Computed values

| compound | symmetry | system | method | remark | result | experimental value |
|---|---|---|---|---|---|---|
| calcium boride | Pm-3m | - | PET-OMAD-S (machine-learned potential) | - | cell volume per atom 10.1 Å³ per atom | volume 10.21 Å³/atom (diffraction) |
| MnI2 | - | sheet, -2% uniaxial strain along a shortest lattice vector | DFT-PBE | - | hole effective mass (harmonic mean over directions) 0.534 mₑ; highest spin moment of any atom 4.196 μ_B | - |
| AlBNAs | P-6m2 | uniaxial strain ε = +1% along [11-20] | PET-OMat-S+D3(BJ) (machine-learned potential) | - | strain energy 1.515 meV/atom; uniaxial stress σ (positive in tension) 3.255 GPa | - |
| Nb2Mo5 | Fmmm | uniaxial strain ε = +2% along [100] | DFT-PBE | - | density of states within about 0.2 eV of the Fermi energy 0.535 states/eV per atom | - |
| HfZrO4 | P21212 | - | DFT-PBEsol | - | formation energy per atom -3.54 eV per atom | - |
| cadmium metatitanate | R-3 | lattice fixed to that of MgTiO3 | DFT-PBE | - | frequency of the lowest Γ-point optical mode (negative values denote imaginary frequencies) 117.3 1/cm; relative permittivity εr (electronic contribution, averaged over directions) 5.661; long-wavelength refractive index n∞ averaged over polarisation directions 2.379; refractive index difference ne − no -0.185 | - |
| Sb7As | R3m | - | DFT-PBE | - | cell volume per atom 31.0 Å³ per atom | - |
| Mg2PdZn | P4/mmm | - | revPBE | - | elastic stiffness constant C33 77.82 GPa; elastic stiffness constant C44 55.57 GPa | - |
| cubic lead(II) zirconate | - | Pm-3m starting model | DFT-HSE06 | - | calculated band gap 3.49 eV | - |
| GeTiO4 | P-421m | (001) plane strained biaxially by +1.6%, remaining dimensions unchanged | DFT-PBE | - | calculated Eg^dir 1.456 eV | - |
| MnRuCo2Ni4 | Pmm2 | - | PET-OMat-S (machine-learned potential) | without LO-TO splitting | highest-frequency Γ mode without LO–TO splitting 269 1/cm | - |
| Cs2AgYCl6 | Fm-3m | - | HSE06@PBE | - | calculated Eg^dir 5.962 eV | - |
| Sn2SO | - | two-dimensional (2D) nanosheet, isotropic in-plane strain of +2% | SCAN | doubtful | IP 5.44 eV | - |
| alpha-caesium chloride | - | (110) biaxial strain, ε = +1.5% | DFT-r2SCAN | - | strain energy 1.502 meV/atom; ⟨σ∥⟩ (tension positive) 0.482 GPa | - |
| Y3ScIn2N6 | Pmmm | - | DFT-r2SCAN | - | formation energy per atom -1.32 eV per atom | - |
| zinc-blende SiGe | F-43m | - | DFT-PBE | - | cell volume per atom 22.4 Å³ per atom | - |